{"formula": "zeta-Fe2N-type W₂C", "case": "(001) face, t_film = 10.4 Å", "xc": "PBEsol", "work function Φ [eV]": 4.0, "experiment": "W2C (phase not stated): work function 4.58 eV (thermionic emission)"}
{"formula": "Li₂MgPb", "sg": "P6₃/mmc, #194", "case": "(0001) face, t_film = 13.0 Å", "xc": "r2SCAN+D3(BJ)", "remark": "doubtful: the k-mesh, or the interpolation on it, may be too coarse", "work function Φ [eV]": 2.9}
{"formula": "PbSO₃", "sg": "P2₁/m, #11", "xc": "PBEsol", "atomic volume [Å^3/atom]": 14, "experiment": "volume 14.77 Å³/atom (diffraction)"}
{"formula": "B2 CoFe", "sg": "Pm-3m, #221", "case": "(110) face, t_film = 5.9 Å", "xc": "LDA", "total magnetic moment per atom [μ_B/atom]": 2.2}
{"formula": "Zr2TaC2N", "sg": "I4/mmm", "case": "neutral H interstitial, 30-atom cell", "xc": "r2SCAN", "maximum host-atom displacement [angstrom]": 0.083}
{"formula": "half-Heusler MgPtSb", "sg": "F-43m", "case": "(110) surface, 4.5 Å film", "xc": "PBEsol", "remark": "doubtful: it includes the strain energy of another functional's geometry", "surface energy [J m-2]": 1.1}
{"formula": "PtPdSi₂", "sg": "P2₁/m, #11", "case": "germanium dopant on a silicon site (site 1 of 2), 12.5% Ge-doped, at a (010) biaxial strain of -3% (ordered structure's axes)", "xc": "PBEsol", "electronic density of states near the Fermi level (within about 0.4 eV) [states/eV per atom]": 0.236}
{"formula": "CdZnCl4", "sg": "C2/m", "case": "sheet, 2 layers", "xc": "PBE+D3(BJ)", "ionization potential (IP) [eV]": 7.8}
{"formula": "α-quartz GeO2", "sg": "P3221", "case": "neutral O interstitial, 27-atom cell", "xc": "PBEsol", "calculated largest spacing between adjacent energy levels near the Fermi level [eV]": 2.264, "calculated highest occupied to lowest unoccupied eigenvalue gap [eV]": 2.264, "experiment": "undoped GeO2 (hexagonal, quartz type, P3121): band gap 6.6 eV"}
{"formula": "Ca₆N₂AsP", "sg": "Pmn2₁, #31", "xc": "rev-vdW-DF2", "remark": "doubtful: it includes the strain energy of another functional's geometry", "formation energy per atom [eV/atom]": -1.2}
{"formula": "Mo₆IrPt", "sg": "Pm-3, #200", "case": "lead dopant on a platinum site, 1/4 substitution", "xc": "PBE", "energy of substitution [eV]": 2.4}
{"formula": "GaB5As6", "sg": "Cm", "case": "Se substituting for As (site 5 of 6), 1 in 18", "xc": "r2SCAN+D3(BJ)", "energy of substitution [eV]": 1.7}
{"formula": "Ti₃Se₄", "sg": "P6₃/m, #176", "xc": "GFN1-xTB (tight binding)", "remark": "doubtful: it relaxed to a cell whose proportions differ from the given one's by over 8%", "electronic density of states near the Fermi level (within about 0.4 eV) [states/eV per atom]": 2.354}
{"formula": "MoCo₂B₄", "sg": "Immm, #71", "case": "(001) face, t_film = 12.4 Å", "xc": "PBEsol", "electronic density of states near the Fermi level (within about 0.2 eV) [states/eV per atom]": 0.389}
{"formula": "Cd5SeTe4", "sg": "R3m", "case": "(010) surface, 4.5 Å film", "xc": "LDA", "ionization potential (IP) [eV]": 5.6}
{"formula": "Ti₂VMoN₂", "sg": "Imm2, #44", "xc": "PBEsol", "calculated VBM–CBM gap [eV]": 0.0}
{"formula": "Sr3CrN3", "sg": "P63/m", "case": "(0001) surface, 13.0 Å film", "xc": "PBEsol", "remark": "doubtful: a reported test of magnetic order or of stability may not show what is said of it", "calculated VBM–CBM gap [eV]": 0.0}
{"formula": "FeMoSi₂", "sg": "P2₁, #4", "xc": "MACE-MPA-0 (machine-learned potential)", "B_0 [GPa]": 172}
{"formula": "In₄GaAs₂Sb₃", "sg": "Cm, #8", "case": "neutral vacant indium site (next to 1 As and 3 Sb), simulation box of 30 atoms", "xc": "LDA", "remark": "doubtful: the moment doesn't fit the electron count, so bands are partly filled on this k-mesh", "calculated highest occupied to lowest unoccupied eigenvalue gap [eV]": 0.000}
{"formula": "D023-ZrGa₃", "case": "(100) face, t_film = 10.0 Å", "xc": "r2SCAN", "electronic density of states near the Fermi level (within about 0.2 eV) [states/eV per atom]": 0.364}
{"formula": "Hf2N2O", "sg": "I4/mmm", "case": "(101) surface, 7.4 Å film", "xc": "r2SCAN", "surface energy [J m-2]": 1.2}
{"formula": "ScCuOTe", "sg": "Pmm2, #25", "case": "neutral copper-on-scandium antisite, relative to the pure elements, supercell of 32 atoms", "xc": "r2SCAN", "remark": "doubtful: it includes the strain energy of another functional's geometry", "E_form [eV]": 5.8}
{"formula": "TiNbSi₄", "sg": "F222, #22", "case": "(110) face, t_film = 8.3 Å", "xc": "PBE", "surface energy [J m-2]": 2.4}
{"formula": "HfZrC₂", "sg": "P4/mmm, #123", "case": "(110) face, t_film = 9.3 Å", "xc": "PBEsol", "surface energy [J m-2]": 1.9}